PBEsol predicts that C15 ZrMn2 (Fd-3m) has a magnetic moment of 0.46 μB per atom.

LDA predicts that Tm2PdPtSb2 (P-4m2, tetragonal) (1 + 1 superlattice) has a magnetic moment of 0.51 μB per atom.

r2SCAN predicts that CoFe3PdNi (Pm, monoclinic) has a magnetic moment of 1.89 μB per atom.

HSE06 predicts that MnNi5 (Amm2, orthorhombic) has a magnetic moment of 1.33 μB per atom.

PBEsol predicts that Ti6NbMoCu4 (Pmmm) (2 + 2 superlattice) has a magnetic moment of 0.11 μB per atom.

PBEsol gives SrCaVO3 (P2/c) (2 + 2 superlattice) (remark: not the ground state) a magnetic moment of 0.48 μB per atom.

v2-sregTM gives FeCoPt2Ni2 (P-6m2, hexagonal) (1 + 1 superlattice) a magnetic moment of 1.17 μB per atom.

r2SCAN gives CrTi2HfC2N2 (Cm, monoclinic) (4 + 4 superlattice) a magnetic moment of 0.28 μB per atom.

vdW-DF-C09 gives MnFeIr4Co2 (Pmmm, orthorhombic) (1 + 1 superlattice) a magnetic moment of 0.57 μB per atom.

HSEsol gives Ti2MoCo (P4/mmm, tetragonal) a magnetic moment of 0.09 μB per atom.

PBEsol predicts that ordered Fe3Si0.5Ge0.5 (P-4m2, tetragonal) (2 + 2 superlattice) has a magnetic moment of 1.59 μB per atom.

HISS gives WPtRhCo (Ama2, orthorhombic) (1 + 1 superlattice) a magnetic moment of 0.43 μB per atom.

MS-B86bl predicts that V2Cr2GaSnC2 (P3m1, trigonal) (1 + 1 superlattice) has a magnetic moment of 0.24 μB per atom.

r2SCAN predicts that Mo3MnInSnC2 (P3m1, trigonal) (2 + 2 superlattice) has a magnetic moment of 0.22 μB per atom.

HSE06 gives MnRhZn2 (P4/mmm, tetragonal) a magnetic moment of 1.10 μB per atom.

MS0 gives Fe2PtPdSiGe (P4mm, tetragonal) (1 + 1 superlattice) a magnetic moment of 0.64 μB per atom.

r2SCAN predicts that USTe (P4/nmm, tetragonal) has a magnetic moment of 0.67 μB per atom. In experiments on USTe (Pnma), the net moment is 0.54 μB/atom (at 5 K, by magnetisation measurements, on a single crystal).

HSE06 gives EuAuAs (P63/mmc, hexagonal) a magnetic moment of 2.33 μB per atom. Experiment gives it a saturation moment per atom of 2.253 μB (in a saturating field, along c, 2 K, vibrating sample magnetometry).

PBEsol gives FeCo2Ni2 (P4/n, tetragonal) (2 + 2 superlattice) a magnetic moment of 1.40 μB per atom.

AK13 predicts that MnZnMo2O8 (P2, monoclinic) (1 + 1 superlattice) has a magnetic moment of 0.42 μB per atom.

r2SCAN predicts that rutile vanadium(IV) oxide (P42/mnm, tetragonal) has a magnetic moment of 0.33 μB per atom.

HISS gives Gd2B3C2 (Cmmm, orthorhombic) a magnetic moment of 2.06 μB per atom.

r2SCAN predicts that CrFeIrPt (Pmm2) (2 + 2 superlattice) (remark: not the ground state) has a magnetic moment of 1.68 μB per atom.

MGGAC predicts that Sr2Fe2Bi2N (C2/m, monoclinic) (remark: not the ground state; doubtful: the cells may be in different spin or electronic states, so their differences needn't come from the stated change) has a magnetic moment of 0.54 μB per atom.

GAM predicts that NdCo2Cd (Pmma, orthorhombic) has a magnetic moment of 1.58 μB per atom.

rev-vdW-DF2 gives MoPt3 (Pm-3m) a magnetic moment of 0.39 μB per atom.

PBEsol+U gives Eu2Li2Te2HF (P-4m2) (1 + 1 superlattice) a magnetic moment of 1.75 μB per atom.

HSE06 predicts that GdYIn2Al4 (P4/mmm, tetragonal) (2 + 2 superlattice) has a magnetic moment of 0.89 μB per atom.

MS2 gives Mn2CoIn (F-43m, cubic) (remark: not the ground state) a magnetic moment of 2.00 μB per atom. As measured, it has a saturation moment per atom of 0.475 μB (polycrystal, 5 K, SQUID).

PBEsol predicts that MnCo3Al2Ga2 (P4mm, tetragonal) (2 + 2 superlattice) (remark: doubtful: a reported test of magnetic order or of stability may not show what is said of it) has a magnetic moment of 0.28 μB per atom.

PBEsol gives FePtNiCu (I-4m2, tetragonal) a magnetic moment of 0.97 μB per atom.

HSE06 predicts that ScTiAu2 (Pmm2, orthorhombic) (1 + 1 superlattice) has a magnetic moment of 0.23 μB per atom.